DFT results

Compound; Symmetry; System; Theory; Result; measured
HfSeHBr; R3m; -; vdW-DF2; "elastic stiffness constant C13 7.67 GPa; elastic stiffness constant C33 34.69 GPa; elastic stiffness constant C44 5.04 GPa; Poisson's ratio (Hill) 0.287"; -
Ni4CoAl5; P4/mmm; -; DFT-HSE06; formation energy -0.66 eV per atom; -
CrGa; Pm-3m; +1.6% [111] uniaxial strain; WC; magnetic moment per atom 0.00 μB per atom; -
ordered Cd0.6Hg0.4S0.8Se0.2; I-4m2; -; DFT-HSE06; "unit-cell edge length a 4.211 Å; unit-cell parameter c 29.80 Å; calculated density 5.943 g/cm3; average nearest-neighbor distance 2.570 Å"; -
Co2Ni3; C2/m; -; DFT-r2SCAN; calculated band gap 0.00 eV; -
ZrPdCuIn; F-43m; -; LAK; average volume per atom 18.1 A^3/atom; -
HfSe2; Pa-3; -; HSE06+D3(BJ); average volume per atom 22.7 A^3/atom; -
ordered Cd0.25Hg0.75S0.5Te0.5; R3m; -2% [1-100] uniaxial strain; DFT-HSE06; calculated band gap 0.00 eV; -
Mo2Ag2NiAl3; P4mm; -; DFT (LDA); magnetic moment per atom 0.07 μB per atom; -
Ga2SeTe2; Imm2; -; WC; electron band mass 0.12 m₀; -
C16H6S6; C2/c; at 0.5 GPa; PET-MAD-S 1.6+D3(BJ) (machine-learned potential); average volume per atom 12.2 A^3/atom; C16H6S6 (C2/c) at ambient pressure: volume = 12.73 Å³/atom (160 K, diffraction)
ScIn2S4; R-3m; -; rev-vdW-DF2; formation energy -1.05 eV per atom; -
Nb2O5; C2/m; [100]–[010] shear strain: +1.12%; rSCAN; electron band mass 0.75 m₀; unstrained Nb2O5 (phase not stated): electron mass = 3 m_e (density-of-states)
Cr4CP3; C2; at 4 GPa; DFT-r2SCAN; D(E) averaged from about 0.4 eV below to about 0.4 eV above EF 0.601 states/eV per atom; -
Pb2GeO4; P21/c; -; SevenNet-0 (machine-learned potential); lowest Γ-point phonon frequency excluding acoustic modes (imaginary reported as negative) 25.67 cm-1; -
TaNbCN; R-3m; +2.4% [0001] uniaxial strain; DFT-r2SCAN; "unit-cell edge length a 3.129 Å; unit-cell parameter c 31.64 Å; calculated density 11.14 g/cm3; average nearest-neighbor distance 2.200 Å; shortest Ta–neighbor distance in the first coordination shell 2.152 Å; maximum first-shell Ta–neighbour separation r_max 2.311 Å"; -